Computed values

formula  symmetry  case  method  remark  result  observed
orthorhombic TiRu₂IrAl₂  Cmmm, no. 65  -  r2SCAN  -  min. optical phonon freq. at Γ (imag. as negative) 122.1 cm^-1  -
Ta2InAl  I-4m2  -  rev-vdW-DF2  -  DOS near E_F (about ±0.2 eV) 0.610 states/eV per atom; average band velocity magnitude at E_F 4.191 10⁵ m/s  -
orthorhombic Ba₂CuS₃  Immm, no. 71  -  r2SCAN  -  lattice parameter a 4.361 Å; cell length b 4.823 Å; c 15.37 Å; density ρ 4.461 g/cc; nearest-neighbor distance averaged over all atoms 2.588 Å  -
GeTe  R-3m  -  rVV10  -  atomic volume 30.0 Å³ per atom  GeTe (Fm-3m): volume 27.27 Å³/atom (diffraction)
monoclinic Y₂Br₄ICl  Cm, no. 8  -  DD-r2SCANH  -  calculated band gap 6.07 eV  -
rhombohedral SbInSe₂  R3̄m, no. 166  -  PBEsol  -  modulus of rigidity (Hill average) 22.39 GPa; E_VRH 57.81 GPa; stiffness matrix element C11 81.11 GPa; stiffness matrix element C12 27.05 GPa; stiffness matrix element C13 38.15 GPa; stiffness matrix element C33 51.82 GPa  -
triclinic TiW₄  P1̄, no. 2  -  OFR2  -  calculated band gap 0.00 eV  -
tetragonal AgCuAl₂S₄  I4̄2m, no. 121  -  mTASK  -  calculated direct band gap 3.141 eV  -
rhombohedral ordered Ga₀.₅Al₀.₅N  R3̄m, no. 166  P = 1.5 GPa  r2SCAN  -  lattice parameter a 2.916 Å; c 14.29 Å; density ρ 5.902 g/cc; nearest-neighbor distance averaged over all atoms 2.048 Å; minimum first-shell distance around N 2.033 Å; maximum first-shell N–neighbour separation r_max 2.093 Å  -
hexagonal TaPdS₂  P6̄m2, no. 187  fixed VPdS₂ cell  HSE06  -  calculated band gap 0.00 eV  -
ZrAu2Zn  P4/mmm  -  LDA+SOC  -  DOS near E_F (about ±0.2 eV) 0.585 states/eV per atom  -
monoclinic In₄As₂NP  Cm, no. 8  P = 2 GPa  r2SCANh  -  calculated direct band gap 0.199 eV  -
trigonal GaAl₃As₂Sb₂  P3m1, no. 156  -  HSE06  -  formation energy per atom -0.37 eV/atom  -
hexagonal ordered Si₀.₅Ge₀.₅  P6̄m2, no. 187  -  PBEsol on HSE06 bands + spin-orbit coupling  -  hole drift mobility μ_p (∥ c, T = 300 K) 2060 cm² V⁻¹ s⁻¹  -
B6P2AsSb3  P3m1  -0.8% biaxial strain in the (10-10) plane  r2SCAN  -  E(ε) − E(0) 2.060 meV atom⁻¹; average in-plane normal stress (+ tensile, − compressive) -2.755 GPa  -
monoclinic CsAgAu₂Se₂  C2/m, no. 12  -  optB88-vdW  doubtful: it relaxed to a cell whose proportions differ from the given one's by over 8%  calculated band gap 1.58 eV  -